- potassium lanthanum tin oxide KLaSn₂O₆ (Fm3̄m, no. 225): r²SCAN VRH shear modulus G 100.3 GPa, VRH Young's modulus 252.2 GPa, elastic stiffness constant C11 329.2 GPa, elastic stiffness constant C12 95.42 GPa, elastic stiffness constant C44 90.55 GPa
- Ba2SrTi3O9 (P4mm), -0.8% biaxial strain in the (001) plane: PET-OMat-S (machine-learned potential) atomic volume 13.1 Å³/atom
- TiPtSe4 (C2/m): r²SCAN+rVV10 atomic volume 22.3 Å³/atom
- FeRu (P4/mmm), +0.5% uniaxial strain along [100]: PBEsol (remark: doubtful) lowest optical phonon frequency at Γ (imaginary shown as negative) 160.8 cm^-1
- Pt₄SiGe₃ (Pm, no. 6), (001)-plane biaxial strain: +1%: PBEsol atomic volume 16.0 Å³/atom
- Cd2ZnCl6 (P-3m1), +4.5% uniaxial strain along [11-20]: PBE (remark: doubtful) directional harmonic mean hole mass ⟨1/mh*⟩⁻¹ 1.395 m_0
- tungsten molybdenum telluride WMoTe₄ (C2/m, no. 12): HSE06@PBE calculated electronic band gap 1.16 eV
- phosphorus, 2D form: PBEsol ionization energy 4.93 eV
- scandium ruthenium iron carbide Sc₂Ru₃Fe₃C₂ (P4̄m2, no. 115): PET-OMat-S (machine-learned potential) lowest optical phonon frequency at Γ (imaginary shown as negative) 115.9 cm^-1
- orthorhombic CaTiO3 (Pnma), -0.5% uniaxial strain along [001]: r²SCAN0 calculated electronic band gap 4.98 eV; vs experiment: unstrained CaTiO3 (orthorhombic, Pnma): band gap 3.6 eV
- Mn-Fe-Pt-Co compound MnFePtCo (P4mm, no. 99), [001] axis strained uniaxially by -1.5%: PBEsol a-axis length 2.851 Å, c-axis length 6.193 Å, calculated density 12.03 g/cm3, ⟨dNN⟩ 2.489 Å, min. Pt–1NN distance 2.639 Å, distance from platinum to the furthest atom in its first coordination sphere 3.155 Å
- vanadium(III) oxide (Pnma, no. 62): PBE E_form -2.12 eV/atom; vs experiment: V2O3 (R-3c): formation enthalpy -290 kcal/mol (298 K)
- gallium indium oxide GaInO₃ (R32, no. 155): SevenNet-0 (machine-learned potential) E_form -1.68 eV/atom
- potassium sodium nickel fluoride KNaNiF₄ (Fmm2, no. 42), (001)-plane biaxial strain: -1.5%: r²SCAN a-axis length 5.489 Å, unit cell dimension b 5.493 Å, c-axis length 12.52 Å, calculated density 3.462 g/cm3, ⟨dNN⟩ 2.104 Å, min. K–1NN distance 2.451 Å
- Sc₂PCl₃ (P4/mmm, no. 123), [110] axis strained uniaxially by +3%: PBEsol a-axis length 5.203 Å, c-axis length 4.931 Å, calculated density 2.830 g/cm3, ⟨dNN⟩ 2.511 Å, min. Cl–1NN distance 2.466 Å, distance from chlorine to the furthest atom in its first coordination sphere 2.601 Å
- Ag-Cu-Sn compound AgCu₅Sn₂ (Pm, no. 6), [001] axis strained uniaxially by +0.8%: PBE density of electronic states g(E) within roughly 0.2 eV on either side of the Fermi level 0.276 states/eV per atom, energy relative to the unstrained structure 0.244 meV atom⁻¹, tension-positive uniaxial stress 0.672 GPa
- ScAlN2 (P3m1): HSE06 calculated electronic band gap 4.38 eV
- rutile-type ZrO2 (P42/mnm), -1.2% biaxial strain in the (100) plane: PBE c-axis length 3.227 Å, calculated density 5.260 g/cm3, ⟨dNN⟩ 2.106 Å, min. O–1NN distance 2.106 Å, distance from oxygen to the furthest atom in its first coordination sphere 2.120 Å, strain along the (100) plane normal 1.524 %; vs experiment: unstrained ZrO2 (monoclinic, P21/c): density 5.7 g/cm³ (given as specific gravity)
- Sn₂SSe₃ (C2, no. 5): PET-OMat-S (machine-learned potential) (remark: doubtful: it relaxed to a cell whose proportions differ from the given one's by over 8%) atomic volume 33.5 Å³/atom
- rock-salt vanadium mononitride: PBE atomic volume 8.8 Å³/atom; vs experiment: volume 8.77 Å³/atom (diffraction)
- CoPdNi2Ge4 (Pm): MACE-MPA-0 (machine-learned potential) E_form -0.31 eV/atom
- B2 AlRu, lattice fixed to that of TiRu: PBE (remark: without LO-TO splitting) highest optical phonon frequency at Γ 263 cm^-1
- MgZnSi2O6 (Cm), on the lattice of MgZnGe2O6: PBEsol (remark: doubtful) directional harmonic mean hole mass ⟨1/mh*⟩⁻¹ 3.264 m_0
- W2S3Se (P3m1): GFN1-xTB (tight binding) atomic volume 17.4 Å³/atom
- ZnIn5 (R32), -0.5% biaxial strain in the (0001) plane: r²SCAN a-axis length 5.603 Å, c-axis length 16.30 Å, calculated density 7.188 g/cm3, ⟨dNN⟩ 3.220 Å, min. In–1NN distance 3.204 Å, distance from indium to the furthest atom in its first coordination sphere 3.315 Å
- 6H-silicon carbide (P6₃mc, no. 186), uniaxially strained by +1% along [112̄0], zero transverse strain: PBE ⟨dNN⟩ 1.898 Å, min. Si–1NN distance 1.898 Å, distance from silicon to the furthest atom in its first coordination sphere 1.906 Å
- calcium zirconium titanium oxide Ca₂ZrTiO₆ (P4/mmm, no. 123), lattice fixed to that of Pb₂ZrTiO₆: r²SCAN+rVV10 VRH shear modulus G 92.12 GPa, VRH Young's modulus 229.5 GPa, elastic stiffness constant C11 271.4 GPa, elastic stiffness constant C12 110.8 GPa, elastic stiffness constant C13 73.52 GPa
- GeSi2C3 (P3m1), on the lattice of PbSi2C3: PBEsol VRH shear modulus G 137.3 GPa, VRH Young's modulus 286.0 GPa, elastic stiffness constant C11 310.7 GPa, elastic stiffness constant C12 19.34 GPa, elastic stiffness constant C13 -5.21 GPa
- β-TiPt: LDA density of electronic states g(E) within roughly 0.2 eV on either side of the Fermi level 1.399 states/eV per atom, mean Fermi velocity ⟨vF⟩ 4.007 10⁵ m/s, elastic stiffness constant C11 173.8 GPa, elastic stiffness constant C12 238.6 GPa, elastic stiffness constant C44 57.89 GPa
- Fe-Co compound Fe₂Co (I4/mmm, no. 139): WC (remark: not the ground state) net magnetic moment μ 1.59 μB/atom
- ScSbSe₂Te, 2D form: LDA lowest optical phonon frequency at Γ (imaginary shown as negative) 53.88 cm^-1
- α-mercuric sulfide, under biaxial strain of -3% in the (0001) plane, other dimensions fixed: HSE06 calculated electronic band gap 1.69 eV; vs experiment: unstrained HgS (P3121): band gap 2.0 eV (red form)